Simulation summary

Ba₃MoO₉Ti₂ in C2/m
functional: r²SCAN+U
E_form: -3.15 eV atom⁻¹

C₃V₄W₂Zn₃ in C2/c
functional: r2SCAN
E_form: -0.28 eV atom⁻¹

Li3TlZn4F12 in Im-3
functional: r2SCAN
E_form: -2.66 eV atom⁻¹

K2Np2PuS6 in C2/m
functional: r²SCAN+rVV10
E_form: -1.92 eV atom⁻¹

AgCeLiSe₃ in P2₁/m
functional: r2SCAN
E_form: -1.29 eV atom⁻¹

CaNi(SeO4)2 in R-3
functional: r²SCAN+U
E_form: -1.36 eV atom⁻¹

Ba₁₁In₆O₃ in I4/mcm
functional: r2SCAN
E_form: -1.22 eV atom⁻¹

Bi₂La₅O₁₂ in C2/m
functional: r2SCAN
E_form: -2.79 eV atom⁻¹

ZrAl in P4/mmm
functional: r2SCAN
E_form: -0.48 eV atom⁻¹
experiment: ZrAl (Cmcm): formation enthalpy = -106 kJ/mol (Knudsen effusion)

ClH₂O₂Pr in P2₁/m
functional: r2SCAN
E_form: -2.27 eV atom⁻¹

LaSnZn in P-6m2
functional: r2SCAN
E_form: -0.74 eV atom⁻¹

AlCu₂Fe₂GaTi₂ in P-4m2
functional: r2SCAN
E_form: -0.26 eV atom⁻¹

Ca₂Na₃O₆Pu in C2/m
functional: r2SCAN
E_form: -2.69 eV atom⁻¹

AsB₂Ru₅Sc₂ in P4/mbm
functional: r2SCAN
E_form: -0.65 eV atom⁻¹

AlHf₂Mn₃ in R-3m
functional: r2SCAN
E_form: -0.28 eV atom⁻¹

AlCr₂Te₆Tl₂ in C2/m
functional: r²SCAN+rVV10
E_form: -0.41 eV atom⁻¹

Ag₅Au₂Sn in Pbam
functional: r2SCAN
E_form: -0.04 eV atom⁻¹

ZnCm₂TiO₆ in P2₁/c
functional: r2SCAN
E_form: -3.14 eV atom⁻¹

AsRbSe₂ in C2/c
functional: r²SCAN+rVV10
E_form: -0.72 eV atom⁻¹

Ba9Ca3Mo4N16 in P21
functional: r2SCAN
E_form: -1.13 eV atom⁻¹

N₅NbSr₅ in Pbcm
functional: r2SCAN
E_form: -1.09 eV atom⁻¹

Cl₃CuLi₂ in Imm2
functional: r2SCAN
E_form: -1.56 eV atom⁻¹

AlGaPdRu in Pmmm
functional: r2SCAN
E_form: -0.70 eV atom⁻¹

LaNi₂P₂Sr in P-3m1
functional: r2SCAN
E_form: -1.12 eV atom⁻¹